Simulation summary

MACE-MPA-0 (machine-learned potential) predicts that TaAlN2 [P-3m1] has a volume of 9.8 Å³/atom.
PBE predicts that CuAu-ordered copper indium diselenide (+2% uniaxial strain along [001]) has a volume of 25.5 Å³/atom. Experimentally, unstrained CuInSe2 (I-42d) has a volume of 24.30 Å³/atom (293 K, diffraction).
PBEsol gives BaAg2Ga [R-3m, No. 166] a volume of 25.7 Å³/atom.
RPBE+D3 gives ordered GaTe0.25Se0.75 [P3m1, No. 156] (-1% biaxial strain in the (0001) plane) a volume of 26.6 Å³/atom.
SevenNet-0 (machine-learned potential) gives alpha-tin [Fd-3m, No. 227] a volume of 36.7 Å³/atom. In the lab, it shows a volume of 34.19 Å³/atom (diffraction).
PET-OMAD-S (machine-learned potential) gives SnGe9 [Imm2] a volume of 23.9 Å³/atom.
revPBE predicts that ordered Ga0.25Al0.75N [P-43m, No. 215] has a volume of 11.1 Å³/atom.
r2SCAN predicts that RuNi3Si4 [R3, No. 146] has a volume of 11.6 Å³/atom.
MACE-MPA-0 (machine-learned potential) predicts that Cd2Ta2O7 [Fd-3m] has a volume of 13.3 Å³/atom. Experiment gives it a volume of 12.71 Å³/atom (diffraction).
PBE predicts that Ga2AlAs2Sb [I-4m2] (-0.5% biaxial strain in the (001) plane) has a volume of 25.6 Å³/atom.
PBE predicts that NaCaLaBr6 [P312, No. 149] has a volume of 34.8 Å³/atom.
PBE predicts that ZrTaC2 [R-3m, No. 166] has a volume of 12.0 Å³/atom.
PET-OMat-S (machine-learned potential) predicts that Mn3Ni5 [Im-3m] has a volume of 11.8 Å³/atom.
PET-OMat-S (machine-learned potential) predicts that PdRu3 [Pm-3m, No. 221] has a volume of 14.1 Å³/atom.
CHGNet 0.3.0 (machine-learned potential) gives LaLuSc2O6 [P-3m1, No. 164] (-0.5% biaxial strain in the (0001) plane) a volume of 14.3 Å³/atom.
PBE gives ordered Hf0.25Zr0.75S2 [Pmmm, No. 47] a volume of 20.4 Å³/atom.
LDA predicts that LiSbO2 [P3m1, No. 156] (at 4 GPa) (remark: doubtful) has a volume of 13.7 Å³/atom.
LDA gives ordered ZnS0.5Se0.5 [P3m1, No. 156] (+2.25% biaxial strain in the (0001) plane) a volume of 20.8 Å³/atom.
PBEsol gives In5P4As [I-4] a volume of 25.9 Å³/atom.
PBEsol gives PtIrGeSi [Pmn2_1, No. 31] (-2% uniaxial strain along [010]) a volume of 15.0 Å³/atom.
PET-OMat-S (machine-learned potential) predicts that Mn3AlC [Pm-3m] has a volume of 11.0 Å³/atom.
PBEsol predicts that In3PAs2 [P3m1, No. 156] has a volume of 27.3 Å³/atom.
r2SCAN predicts that 2H-silver has a volume of 17.4 Å³/atom. As measured, it has a volume of 17.81 Å³/atom (diffraction).
PBEsol predicts that ordered In0.25Ga0.75Sb0.75As0.25 [P3m1, No. 156] has a volume of 28.6 Å³/atom.